- ZrRhZn2 [#225]: DFT (r2SCAN) V/N 15.3 Å3/atom
- Ba2ZnF6 [#139]: PBE0 V/N 15.4 Å3/atom
- Li4GeO4 [#114]: DFT (r2SCAN) V/N 9.2 Å3/atom [expt.: Li4GeO4 (Cmcm): volume 9.60 Å³/atom (diffraction)]
- RbRaBr3 [#62]: DFT (r2SCAN) V/N 40.5 Å3/atom
- PdCl2 [#74]: r2SCAN+rVV10 V/N 22.0 Å3/atom [expt.: PdCl2 (Pnnm): volume 23.33 Å³/atom (diffraction)]
- K2Be2MnS4 [#23]: DFT (r2SCAN) V/N 20.1 Å3/atom
- VMnB8 [#12]: DFT (r2SCAN) V/N 7.5 Å3/atom
- RbNa3PbO3 [#4]: DFT (r2SCAN) V/N 21.3 Å3/atom
- MgBe2Se3 [Cmc21]: r2SCAN+rVV10 V/N 19.7 Å3/atom
- PdICl [#148]: r2SCAN+rVV10 V/N 27.2 Å3/atom
- SBr2 [I-42d]: r2SCAN+rVV10 V/N 30.0 Å3/atom
- K2PtAs2 [#63]: DFT-PBE V/N 28.6 Å3/atom
- Sr11Bi3N3Te2 [P4/mmm]: r2SCAN+rVV10 V/N 30.8 Å3/atom
- LiMnCrO4 [Pmc21]: r2SCAN+U V/N 9.4 Å3/atom
- BaMgO2 [#122]: HSEsol V/N 15.8 Å3/atom
- Li5Co3O8 [#22]: r2SCAN+U V/N 7.9 Å3/atom